Li2Se(110)/tetragonal PbTiO3(100) heterojunction by r²SCAN+rVV10 with HSE06 band edges -> VBO (Li2Se − PbTiO3) 1.32 eV, CBO (Li2Se − PbTiO3) 2.14 eV
CoSi(110) on an YAlO3(100) substrate, lattice match 2 by r²SCAN+rVV10 (remark: this method failed a lab check: work of separation) -> W_sep 1.32 J m⁻²
NaI(100)/CuPN2(101) heterojunction by r²SCAN+rVV10 with HSE06 band edges -> VBO (NaI − CuPN2) 0.118 eV, CBO (NaI − CuPN2) 1.30 eV
KH(100) on a GaAs(100) substrate by r²SCAN+rVV10 -> W_sep 0.721 J m⁻², closest atomic contact across the interface 1.76 Å, dipole potential step across the interface -2.51 eV
AgCuS(001)/GaAs(111)B heterojunction, lattice match 3 by r²SCAN+rVV10 with HSE06 band edges -> VBO (AgCuS − GaAs) 0.215 eV, CBO (AgCuS − GaAs) 0.0383 eV
pyrochlore KOs2O6 by r²SCAN -> misfit strain ε on the SrTiO3(111) substrate (optimal simple match with symmetry preserved) 22.55 %
BiSc4Te3 (space group I4/mmm) by r²SCAN+rVV10 -> V/N 25.6 Å3/atom
Sc3InN(110) on a ZnGeAs2(110) substrate by r²SCAN+rVV10 -> closest atomic contact across the interface 2.60 Å, dipole potential step across the interface -1.86 eV
Bi–ZnSe(110) interface by r²SCAN -> interface energy per unit area 0.572 J m⁻²
orthorhombic BaTiO3(100) on a hexagonal MoS2(0001) substrate by r²SCAN+rVV10 -> W_sep 0.640 J m⁻², closest atomic contact across the interface 3.42 Å
P63/mmc PtSn(10-10) on Pnma CaZrO3(010), fit 2 by r²SCAN+rVV10 (remark: this method failed a lab check: work of separation) -> W_sep 0.944 J m⁻²
I-4 Cu2ZnGeTe4(100) on P42/ncm AuBr(001), fit 2 by r²SCAN+rVV10 with HSE06 band edges -> VBO (Cu2ZnGeTe4 − AuBr) 1.25 eV, CBO (Cu2ZnGeTe4 − AuBr) -0.860 eV
Zr(0001) on an YCu5(0001) substrate by r²SCAN+rVV10 -> W_sep 3.44 J m⁻², closest atomic contact across the interface 2.54 Å, contact potential Vc -0.263 eV
CoSi(100) on a LiBr(100) substrate by r²SCAN+rVV10 -> closest atomic contact across the interface 2.60 Å, dipole potential step across the interface 1.01 eV
GaF3(10-14) on a CaO(100) substrate by r²SCAN+rVV10 -> W_sep 0.760 J m⁻², closest atomic contact across the interface 1.84 Å, dipole potential step across the interface 2.86 eV
GaGeTe on GaS by r²SCAN+rVV10 -> interfacial binding energy (Eb) 12.3 meV/Å², vertical distance between the layers 3.79 Å, interlayer dipole step 0.00842 eV
phoenicochroite (Pb2CrO5) by r²SCAN+rVV10 -> formation energy per atom -1.70 eV/atom [expt.: formation enthalpy = -1172 kJ/mol (298.15 K, acid solution calorimetry)]
Al(100) on a NbC(100) substrate by r²SCAN+rVV10 -> W_sep 1.66 J m⁻², closest atomic contact across the interface 2.20 Å, contact potential Vc 0.675 eV
SnSb2Te4 on InSe by r²SCAN+rVV10 with HSE06 band edges (remark: this method failed a lab check: barrier for holes) -> VBO (InSe − SnSb2Te4) -1.43 eV
F-43m CdSe(110) on P63mc BeO(11-20) by r²SCAN+rVV10 with HSE06 band edges -> VBO (CdSe − BeO) 2.43 eV, CBO (CdSe − BeO) -5.77 eV
IrGe on Si(110) by r²SCAN -> interface energy per unit area -0.0705 J m⁻²
In(001) on a SrMg(100) substrate by r²SCAN+rVV10 -> W_sep 1.49 J m⁻², closest atomic contact across the interface 2.85 Å, contact potential Vc 0.670 eV
CaMg2As2(0001) on a CaAgAs(10-10) substrate by r²SCAN+rVV10 -> W_sep 1.33 J m⁻², closest atomic contact across the interface 2.60 Å, dipole potential step across the interface -0.969 eV
RuAl2(001)/AlP(100) heterojunction by r²SCAN+rVV10 with HSE06 band edges -> VBO (RuAl2 − AlP) 1.72 eV, CBO (RuAl2 − AlP) 0.0523 eV
Sr2ZnN2(110) on a SrAs(10-10) substrate by r²SCAN+rVV10 -> W_sep 0.972 J m⁻², closest atomic contact across the interface 2.59 Å, dipole potential step across the interface -0.284 eV
Mg2Sn(110) on a monoclinic BiVO4(11-1) substrate by r²SCAN+rVV10 -> W_sep 1.41 J m⁻², closest atomic contact across the interface 1.95 Å, dipole potential step across the interface 0.483 eV
MoP(10-10) on a CdSnP2(110) substrate by r²SCAN+rVV10 -> closest atomic contact across the interface 2.17 Å, dipole potential step across the interface 0.923 eV
P42/mnm TiO2(110) on F-43m ZnTe(110) by r²SCAN+rVV10 -> W_sep 0.199 J m⁻², closest atomic contact across the interface 2.15 Å, dipole potential step across the interface -0.300 eV
I4/mmm In(101) on Pnma MoGe2(100) by r²SCAN+rVV10 -> W_sep 1.92 J m⁻², closest atomic contact across the interface 2.88 Å, contact potential Vc -0.986 eV
Ba3SnO(100) on top of Sb2Se3(100), lattice match 3 by r²SCAN+rVV10 with HSE06 band edges (remark: this method failed a lab check: a barrier's change between two metals on one substrate) -> Schottky barrier Φn 0.623 eV, Schottky barrier Φp 0.718 eV
AlInN2(110) [wurtzite (10-10)]/SrZn2As2(10-11) heterojunction by r²SCAN+rVV10 with HSE06 band edges -> VBO (AlInN2 − SrZn2As2) -1.88 eV, CBO (AlInN2 − SrZn2As2) -0.453 eV
Ti6AlSi (space group P-6m2, No. 187) by r²SCAN -> formation energy per atom -0.38 eV/atom